DFT results

| compound | space group | system | measured | method | ΘD (elastic) [K] |
|---|---|---|---|---|---|
| monoclinic HfO2 | P21/c | - | Debye temperature 484 K (polycrystal, from elastic constants, from sonic-resonance elastic moduli) | SevenNet-0 (machine-learned potential) | 439.6 |
| H2Ti | I4/mmm | at the lattice parameters of ZrH2 | - | GGA-PBEsol | 503.1 |
| Ru2W | P-3m1 | - | - | GGA-PBE | 326.5 |
| Cu2AsBr | R3m | - | - | PBE+D3 | 154.8 |
| C2HfTa | P4/mmm | at the lattice parameters of TiTaC2 | - | GGA-PBE | 631.8 |
| Bi2NiZn | P-3m1 | - | - | vdW-DF-C09 | 215.3 |
| SnSi9 | R3m | - | - | PET-MAD-S 1.6 (machine-learned potential) | 489.6 |
| GaB3As4 | P3m1 | - | - | GGA-PBEsol | 502.7 |
| GaAlAsSb | R3m | - | - | GGA-PBE | 300.7 |
| PdZn3 | P-6m2 | - | - | GGA-PBEsol | 288.7 |
| GeHf5N8 | Pm | - | - | GGA-PBE | 313.6 |
| AlB2-type B2V | - | - | Debye temperature 693 K (calorimetric, low-temperature heat capacity) | GGA-PBE | 1131 |